Simulation summary

FeCrF$_7$ (I4/m) | r2SCAN+U+rVV10 | calculated least direct gap: 1.52 eV
Mg$_3$MnScN$_4$ (P2/c) | HSE06 | calculated least direct gap: 1.47 eV | density: 3.53 g/cm³
eskolaite (chromium sesquioxide) | HSE06 | calculated least direct gap: 4.56 eV; vs experiment: Cr2O3 (corundum, R-3c): smallest direct gap = 3.2 eV (film, 300 K, UV-Vis-IR absorption)
Sc$_4$In$_2$O$_9$ (P$\bar{3}$c1) | HSE06 | calculated least direct gap: 5.43 eV
CaCdSe$_2$ (R$\bar{3}$m) | r²SCAN | calculated least direct gap: 2.34 eV
LiCuMn$_3$Se$_4$ (P$\bar{4}$2m) | HSE06 | calculated least direct gap: 2.50 eV
SrI2 (P-3m1) | HSE06 | calculated least direct gap: 4.95 eV
Ca3AlSb3 (Pnma) | r²SCAN | calculated least direct gap: 0.62 eV; vs experiment: band gap = 0.65 eV
RbNaCoMnSe$_3$ (C2/m) | r²SCAN | calculated least direct gap: 1.40 eV
MgTi3O4 (Pnma) | r2SCAN+U | calculated least direct gap: 0.79 eV
alpha-hexaboron monoxide | r²SCAN | calculated least direct gap: 2.13 eV
RbFe$_3$O$_5$ (Fm$\bar{3}$) | r2SCAN+U | calculated least direct gap: 2.62 eV
yttrium sesquioxide (P6$_3$cm) | r²SCAN | calculated least direct gap: 3.82 eV; vs experiment: Y2O3 (cubic, Ia-3): band gap = 5.6 eV
Ni$_4$O$_3$(OH)$_2$ (P$\bar{3}$m1) | r2SCAN+U+rVV10 | calculated least direct gap: 3.56 eV
FeWN2 (P63/mmc) | HSE06 | calculated least direct gap: 1.50 eV
AlNbMoO7 (P213) | HSE06+D3 | calculated least direct gap: 5.16 eV | density: 3.26 g/cm³
KNa$_2$LiGe$_2$Si$_2$ (Pnma) | HSE06 | calculated least direct gap: 1.50 eV | calculated band gap with spin-orbit coupling: 1.50 eV
CaCu$_2$(BO$_3$)$_2$ (I$\bar{4}$2m) | r2SCAN+U | calculated least direct gap: 2.32 eV
Zn2WO5 (P-1), no spin | r²SCAN | calculated least direct gap: 3.19 eV
MgZr$_2$SnO$_6$ (Pmc2$_1$) | r2SCAN+rVV10 | calculated least direct gap: 2.47 eV
trigermanium tetranitride (P$\bar{4}$3m) | HSE06 | calculated least direct gap: 3.16 eV | calculated band gap with spin-orbit coupling: 3.16 eV
Y2VMoO6 (P21/c) | HSE06 | calculated least direct gap: 2.14 eV | density: 6.01 g/cm³
barium boride (Pm$\bar{3}$m) | HSE06 | calculated least direct gap: 0.39 eV
K$_3$Mg$_3$Mn$_2$Zn$_7$P$_9$ (P3m1) | HSE06 | calculated least direct gap: 1.14 eV